With r²SCAN, we obtain for a slab model of the (001) surface of Hg (thickness of about 8 Å, with substitution of the outermost Hg by Zn) (remark: doubtful) an average DOS within approximately ±0.2 eV of the Fermi level of 0.271 states/eV per atom.
With PBEsol, we obtain for the (001) surface of α-cristobalite SiO2 in P41212 (7.0 Å film) a surface energy of 2.04 J/m². As measured, SiO2 (amorphous) has a mean surface energy of 0.26 J/m² (siloxane (Si-O-Si) surface).
With PBEsol, we obtain for an Au dopant on a Mg site in eta-MgZn₂ in P6₃/mmc (1 out of 12) an average DOS within approximately ±0.4 eV of the Fermi level of 0.256 states/eV per atom.
Calculations on Hf₂SnGeO₈ in Immm with r²SCAN yield a mean atomic volume of 11.6 Å^3/atom.
Calculations on ordered Mg₀.₆Zn₀.₄O(001) surface in Immm (slab thickness = 15.1 Å) with PBE0@PBE yield a computed Eg^dir of 3.622 eV.
Calculations on Pt₂Si in P6̄2m with PBEsol yield a mean atomic volume of 14.4 Å^3/atom. Experimentally, Pt2Si (I4/mmm) has a volume of 15.49 Å³/atom (diffraction).
With r²SCAN, we obtain for ZrVC₂(112̄0) surface in R3̄m (slab thickness = 7.8 Å) a work function of 3.52 eV.
Calculations on ZnCd₄S₄Te in I4̄m2 with PET-OMat-S (machine-learned potential) yield an elastic stiffness constant C44 of 24.05 GPa, a highest Γ-point phonon frequency of the simulation cell of 273.8 cm-1 and a mixing enthalpy with respect to I4̄m2 Zn₅S₄Te and I4̄m2 Cd₅S₄Te of 10.14 meV per atom.
With PBEsol, we obtain for neutral Te on the Cd site (next to 3 S and 1 Te) in Cd₂ZnSTe₂ in P3m1 (vs. pure elements, 24 atoms/cell) an E_form of 2.64 eV.
With PBE+D3, we obtain for θ-Al2O3 in C2/m a mean atomic volume of 9.5 Å^3/atom. When Al2O3 (C2/m) is measured, the volume is 9.37 Å³/atom (diffraction).
With PBEsol, we obtain for Ni in Fm-3m a mean atomic volume of 10.4 Å^3/atom. Experiment gives it a volume of 10.94 Å³/atom (293 K, diffraction).
With r2SCAN+rVV10, we obtain for a 2D form of SnO in Pmn2₁ (2-layer-thick film) a VBM depth below vacuum of 5.49 eV. Experimentally, SnO (P4/nmm) has an ionisation energy of 4.65 eV (film, p-type, measured in air, photoelectron spectroscopy in air).
Calculations on InAlO₃ in Cm with PBEsol yield a crystal density of 5.675 g/cm^3, a mean NN distance of 1.898 Å, an a of 12.04 Å, a unit cell dimension b of 3.137 Å, a unit-cell parameter c of 5.915 Å and a ∠(a, c) of the conventional cell of 96.02 deg.
With PET-OMat-S (machine-learned potential), we obtain for Ruddlesden–Popper Cs₂CdCl₄(100) surface in I4/mmm (slab thickness = 10.8 Å) a surface energy of 0.12 J/m².
Calculations on ordered AlAs₀.₅Sb₀.₅ in Pmn2₁ with rSCAN yield a harmonic mean of the directional hole effective masses of 0.341 m_0.
Calculations on B2 FeCo with PBEsol yield a mean atomic volume of 11.0 Å^3/atom. When it is measured, the volume is 11.66 Å³/atom (diffraction).
Calculations on a neutral In vacancy (site 3 of 4) in In4Al2As3Sb3 in P3m1 (36-atom cell) with PBE (remark: doubtful) yield a net spin magnetization integrated over the cell of 0.335 μ_B and a maximum spin magnetic moment on a single atom of 0.154 μ_B.
Calculations on SnSiGe2 in Pmm2 with PBEsol yield a mean atomic volume of 24.9 Å^3/atom.
With PBEsol, we obtain for ordered HgSe₀.₅Te₀.₅(112̄0) surface in P3m1 (slab thickness = 6.6 Å) a computed E_gap of 1.09 eV.
Calculations on wurtzite LiCl(112̄0) surface (slab thickness = 9.8 Å) with HSE06+D3(BJ) yield a computed Eg^dir of 7.152 eV. Experiment gives bulk LiCl (NaCl structure, Fm-3m) a band gap of 9.4 eV.
Calculations on BaFeCoAs₂(100) surface in I4̄m2 (slab thickness = 5.9 Å) with PBE (remark: doubtful) yield a work function of 3.60 eV.
With HSE06@PBE, we obtain for BaCa₂As₂(100) surface in Cmc2₁ (slab thickness = 6.9 Å) a computed Eg^dir of 0.922 eV.
Calculations on the (010) surface of YSc2N3 in Immm (4.7 Å film) with HSE06 yield a VBM depth below vacuum of 3.66 eV.
Calculations on double perovskite Sr₂NiWO₆ in I4/m with r2SCAN+rVV10 (remark: not the ground state) yield a maximum spin magnetic moment on a single atom of 1.678 μ_B. Measurements on it find an ordered moment of 1.9 μB (tetragonal B-site ordered double perovskite, for Ni, 1.5 K, neutron powder diffraction).